First-principles data

We ran SCAN on orthorhombic ordered In0.5Al0.5P0.5As0.5 (space group Pmm2, no. 25) and found that its calculated bandgap is 1.26 eV.

We ran HSE06@PBE on trigonal Be5CdSe6 (space group P3m1, no. 156) and found that its calculated bandgap is 2.38 eV.

We ran PBE+D3(BJ) on orthorhombic LaSbN2I2 (space group Pmm2, no. 25) (pressure: 4 GPa) and found that its calculated bandgap is 0.00 eV.

We ran r2SCAN+D3(BJ)-ATM on Zn3CdSn2O8 (space group Pm) and found that its calculated bandgap is 1.30 eV.

When trigonal ordered MoSe1.5Te0.5 (space group P3m1, no. 156) (under biaxial strain of -3% in the (0001) plane, other dimensions fixed) is calculated with rev-vdW-DF2, the calculated bandgap is 0.57 eV. In experiments on MoSe1.5Te0.5 (alloy, P63/mmc), the optical gap is 1.42 eV (1 layer, photoluminescence peak).

When 4H-Ge (space group P63/mmc) (+3% biaxial strain in the (0001) plane) is calculated with HSE06 (remark: doubtful: the step to a band edge, which was taken from another method's bands, may not hold here), the calculated bandgap is 0.00 eV.

When LiCl (space group P63mc) is calculated with PBEsol, the calculated bandgap is 5.77 eV. Experiment gives LiCl (rock-salt, Fm-3m) a band gap of 9.5 eV (approximate).

We ran HSE06@PBE on PF4Br (space group P4/nmm) and found that its calculated bandgap is 3.78 eV.

When CrTaN2 (space group Cm) (on the lattice of CrMoN2) is calculated with HSE03, the calculated bandgap is 0.00 eV.

When monoclinic ordered Sn0.25Ge0.75O2 (space group C2/m, no. 12) is calculated with r2SCAN, the calculated bandgap is 1.52 eV.

When trigonal Bi2O3 (space group P-3m1, no. 164) is calculated with HSE06@PBE, the calculated bandgap is 2.06 eV. Experimentally, Bi2O3 (α) has a band gap of 2.85 eV (indirect).

We ran HSEsol on orthorhombic WTiO5 (space group Pmn21, no. 31) (ε_biax = +1% in the (001) plane) and found that its calculated bandgap is 2.58 eV.

When monoclinic Sb2O5 (space group P21/c, no. 14) (pressure: 10 GPa) is calculated with r2SCAN+rVV10, the calculated bandgap is 1.44 eV. In experiments on Sb2O5 (phase not stated), the band gap is 3.0 eV (anodic passive film on the metal).

When orthorhombic ordered Sn0.5Ge0.5O2 (space group Cmmm, no. 65) is calculated with GW (G0W0 from LDA), the calculated bandgap is 2.86 eV.

We ran LDA on rhombohedral Zn4SnSeTe4 (space group R3m, no. 160) and found that its calculated bandgap is 0.00 eV.

When tetragonal VLuS4 (space group I41/amd, no. 141) is calculated with HSE06, the calculated bandgap is 1.37 eV.